crystal, symmetry, system, method, result, experiment
CaMgLaAg, P4mm, -, r²SCAN, lattice parameter along the a axis 3.806 Å; c-axis length 7.947 Å; volumetric mass density 4.487 g/cm3; average nearest-neighbor distance 3.286 Å, -
trigonal KGeO6I, P312, -, GGA-PBEsol, lowest zone-center optical phonon frequency (negative if imaginary) 105.7 cm-1; ε_∞ (isotropic average) 3.116; directionally averaged long-wavelength refractive index 1.765; Δn (n_e − n_o) -0.294, -
orthorhombic BaPdPt2O6, Cmmm, with the lattice vectors of SrPdPt2O6, r²SCAN, average nearest-neighbor distance 2.043 Å; Ba-site bond length averaged over the 8 nearest neighbours 2.565 Å, -
rhombohedral SnTi2Se6, R-3, -, r²SCAN+D3(BJ)-ATM, atomic volume 23.8 Å^3/atom, -
tetragonal Ni8Sn, I4/mmm, "biaxial ε_∥ = -1.5%, (001) plane", GGA-PBEsol, "near-Fermi-level density of states (DOS, window half-width ≈ 0.2 eV) 1.439 states/eV per atom; spin polarization P close to the Fermi level -50.83 %; maximum local spin moment 0.353 μ_B; strain energy per atom 3.993 meV atom⁻¹; average in-plane stress (σ_xx + σ_yy)/2 (tensile > 0) -4.071 GPa", -
tetragonal BaPtGa3, I4mm, -, LDA (VWN), "near-Fermi-level density of states (DOS, window half-width ≈ 0.2 eV) 0.496 states/eV per atom", -
trigonal WSTe, P-3m1, "biaxial ε_∥ = +2.4%, (0001) plane", HSE06+D3(BJ), calculated smallest direct gap 1.643 eV, -
Na2HgSnCl6, R3, -, r²SCAN, direction-averaged hole mass m_h (harmonic mean) 1.354 mₑ, -
rhombohedral Se, R-3, -, rVV10, atomic volume 27.6 Å^3/atom, volume 27.51 Å³/atom (diffraction)
ZnIn2SnSb4, I-42m, -, DFT-LDA, G_Hill 24.44 GPa; VRH Young's modulus 62.78 GPa; C11 70.37 GPa; C12 37.44 GPa; C13 37.30 GPa; C33 71.45 GPa, -
orthorhombic LaPdIn2Si, Imm2, -, GGA-PBEsol, "near-Fermi-level density of states (DOS, window half-width ≈ 0.2 eV) 0.260 states/eV per atom; G_Hill 38.90 GPa; VRH Young's modulus 101.7 GPa; Hill-averaged Poisson ratio 0.307; longitudinal sound velocity v_l (polycrystalline) 4.239 km s⁻¹; shear sound speed (polycrystalline) 2.238 km s⁻¹", -
rhombohedral RbPt2Se3, R-3m, -, PET-OMAD-S (machine-learned potential), atomic volume 26.6 Å^3/atom, -
trigonal Rh2Al3, P-3m1, -, r²SCAN, lowest zone-center optical phonon frequency (negative if imaginary) 170.1 cm-1, -
AlB2N3, I-4m2, +0.75% biaxial strain in the (110) plane, GGA-PBEsol, atomic volume 7.3 Å^3/atom, -
tetragonal SrAuCuGe2, I-4m2, -, r²SCAN, "near-Fermi-level density of states (DOS, window half-width ≈ 0.2 eV) 0.303 states/eV per atom; Drude plasma energy ħω_p averaged over directions 5.686 eV; basal-plane Drude plasma energy ħω_p 5.105 eV; ħω_p,c 6.699 eV; direction-averaged resistivity scaling figure of merit (ρ_0λ) 14.06 10⁻¹⁶ Ω m²; basal-plane ρλ 16.61 10⁻¹⁶ Ω m²", -
BeZnCdS2Se, P21, -, r²SCAN, atomic volume 20.2 Å^3/atom, -